When KTlAl2Te4 [I-4] is calculated with DFT (r2SCAN), the density is 4.70 g/cm³, the energy above competing phases is 53 meV/atom and the cohesive energy is 3.11 eV/atom.
When Li₂NbSbO₆ [C2] is calculated with r2SCAN, of the electrons alone, at long wavelengths, the refractive index is 1.948 and the birefringence is 0.399.
When B2 ScRu [Pm3̄m] is calculated with r2SCAN+rVV10, the spin polarisation of the current, negative for the minority spin is 0.0 %, the root-mean-square Fermi velocity is 7.05 10⁵ m/s, the lowest plasma frequency of any direction is 7.70 eV, the resistivity times mean free path is 6.4 10⁻¹⁶ Ω m², the resistivity times mean free path, along the best axis is 6.4 10⁻¹⁶ Ω m² and the resistivity times mean free path, along the worst axis is 6.4 10⁻¹⁶ Ω m².
When CsScSn₂O₆ [Immm] is calculated with r2SCAN+rVV10, the density is 5.17 g/cm³ and the cohesive energy is 5.28 eV/atom.
We ran DFT (r2SCAN) on Ag4PbSI4 [P3m1] and found that its formation energy is -0.36 eV per atom.
We ran DFT (r2SCAN) on ZrIrGe [Pnma] and found that its density is 11.75 g/cm³, its energy above competing phases is -96 meV/atom, its cohesive energy is 6.53 eV/atom and its states at Fermi level is 0.58 per eV per atom.
When KGaAl [P4/nmm] is calculated with phonons alone in PBEsol, at 300 K, the mean free path of electrons at 300 K is 4.4 nm.
We ran r2SCAN+rVV10 on NbMo₂Si₆ [Fmmm] (wavelength: 2480, thickness: 10) and found that its least plasma energy over polarisations is 2.59 eV, its reflectance at 2480 nm is 80 %, its plasmonic quality −ε1/ε2 at 2480 nm is 0.89, its lightness L* is 75, its redness a* is -4 and its yellowness b* is -2.
We ran r2SCAN+rVV10 on Bi₂O₂(C₄O₄) [P1̄] and found that its density is 5.63 g/cm³ and its cohesive energy is 5.26 eV/atom.
We ran DFT (r2SCAN) on TiRe₂B [Cmcm] and found that its magnetic moment is 0.00 μB per atom.
We ran DFT (r2SCAN) on Na₅HfAs₃ [P2₁/c] and found that its volume is 24.3 Å³ per atom. Measurements on it find a volume of 24.48 Å³/atom (diffraction).
We ran DFT (r2SCAN) on Nb₃N₅ [Cmcm] and found that its density is 5.64 g/cm³, its energy above competing phases is -12 meV/atom and its cohesive energy is 6.48 eV/atom.
When MgCd₂P₂ [P3̄m1] is calculated with DD-r2SCANH with spin-orbit coupling, the computed band gap is 1.08 eV.
We ran DFT (PBEsol) on Li₂Mo₃Ir₁₅ [Cmcm] and found that its magnetic moment is 0.00 μB per atom.
We ran r2SCAN+rVV10 on K₄HBr₃ [Pm3̄m] and found that its density is 2.47 g/cm³, its energy above competing phases is 42 meV/atom and its cohesive energy is 2.83 eV/atom.
When CaRh [Pm3̄m] (element: Rh) is calculated with r2SCAN, with a core hole, the mean Rh 3d5/2 binding energy with a core hole is 305.75 eV and the range of the Rh 3d5/2 binding energies over the sites is 0.00 eV.
We ran r2SCAN+U, averaged at 300 K on Cs₂MnVI₆ [Fm3̄m] and found that its mean hole mass is 3.40 mₑ.
When MgCu2-type ScFe₂ (double counting: fixed, kelvin: 600) is calculated with PBEsol+DMFT at 600 K with a fixed double counting, paramagnetic, the paramagnet's gap by DMFT is 0.0 eV, the mass enhancement by DMFT is 2.4, the electronic heat capacity coefficient γ by DMFT, per formula unit is 39.2 mJ/(mol K²), the paramagnet's largest lasting local moment along one axis by DMFT is 1.1 μB and the largest instantaneous local moment along one axis by DMFT is 2.07 μB.
When K₂NiS₂ [Ibam] is calculated with r2SCAN+rVV10, the volume is 24.9 Å³ per atom.
We ran r2SCAN+rVV10 on SrAs₂ [P2₁/m] and found that its width of the hyperbolic range of photon energy is 0.00 eV, its chroma C* is 3, its lightness L* is 66, its redness a* is 3, its yellowness b* is -1 and its share of sunlight that a flat surface absorbs is 63 %.
We ran r2SCAN+rVV10 on Li₄S [I4₁/amd] and found that its energy above competing phases is 111 meV/atom.
When Li₂ZnSi [F4̄3m] is calculated with DFT (r2SCAN), the formation energy is -0.29 eV per atom.
We ran DFT (r2SCAN) on Li3Cu2Be [C2/m] and found that its density is 3.26 g/cm³, its cohesive energy is 2.68 eV/atom and its states at Fermi level is 0.328 per eV per atom.
When KTlSe [P2₁/m] is calculated with DFT (r2SCAN), the density is 5.11 g/cm³ and the cohesive energy is 2.72 eV/atom.